Simulation summary

compound & symmetry & method & result & experimental value \\
\hline
CrTaO4 & P2/c, monoclinic & r²SCAN & highest magnetic moment on any atom 2.42 μ_B; saturation magnetization 0.00 T; lowest energy among non-FM spin configurations, referenced to FM -1.3 meV per magnetic atom & - \\
YPd2As2 & I4/mmm, tetragonal & r²SCAN & mass density 8.12 g/cm^3; signed distance to the hull of all other phases (positive above) 103 meV per atom; cohesive energy 4.46 eV per atom; total DOS at the Fermi energy 0.26 per eV per atom & - \\
LiReO4 & Cmcm, orthorhombic & r2SCAN+rVV10 & average volume per atom 12.8 Å³/atom & LiReO4 (P-1): volume = 14.47 Å³/atom (diffraction) \\
Gd3GaO6 & Cmc21, orthorhombic & r²SCAN & mass density 7.64 g/cm^3; signed distance to the hull of all other phases (positive above) -9 meV per atom; cohesive energy 6.54 eV per atom & - \\